Compound, Symmetry, System, Theory, Remark, Result, expt.
MgCaSrPSb, Cmc2_1, -, PBEsol, -, theoretical smallest direct gap 0.968 eV, -
Al2SnSe, I-42d, +3% biaxial strain in the (110) plane, evGW0@r2SCAN, -, theoretical smallest direct gap 1.456 eV, -
Na3TeF, Pm-3m, -, WC, -, theoretical smallest direct gap 2.438 eV, -
Ag4KCs3O4, P1, -, GW (G0W0 from r2SCAN), -, theoretical smallest direct gap 2.871 eV, -
Li4RbCsBr6, C2/m, on the lattice of CsRbLi4Cl6, r²SCAN, -, theoretical smallest direct gap 5.429 eV, -
Mo2SSe2Te, R3m, +2.4% biaxial strain in the (0001) plane, rVV10, doubtful: the gap is so narrow that the bands may be crossed or inverted, theoretical smallest direct gap 0.400 eV, -
tetragonal BaO2, I4/mmm, +3.6% shear strain between [001] and [110], LDA, -, theoretical smallest direct gap 2.046 eV, -
CsGeSbI6, P312, on the lattice of TlGeSbI6, r²SCAN, -, theoretical smallest direct gap 2.424 eV, -
SnBr2, C2/m, -, GW (G0W0 from r2SCAN), -, theoretical smallest direct gap 3.161 eV, "SnBr2 (Pnma): band gap = 3.4 eV (powder, 300 K, diffuse reflectance)"
Cs2Li2SeTe, P4mm, -, MVS, -, theoretical smallest direct gap 2.988 eV, -
CaLi4As2, R-3m, -, HSE06, -, theoretical smallest direct gap 2.557 eV, -
MoWSe3Te, P3m1, -, HSE06+D3(BJ), -, theoretical smallest direct gap 1.851 eV, -
Sr2SeTe, P4/nmm, -, SCAN, -, theoretical smallest direct gap 2.316 eV, -
MgCN2, R-3m, "+3% uniaxial strain along [0001], other dimensions held", GLLB-SC, -, theoretical smallest direct gap 6.920 eV, -
Al6PAs5, P-4m2, -, LDA, -, theoretical smallest direct gap 1.328 eV, -
InCd2PN4, Pmn2_1, -, HSE06, -, theoretical smallest direct gap 1.429 eV; hole mass (harmonic mean over directions) 1.076 m_e, -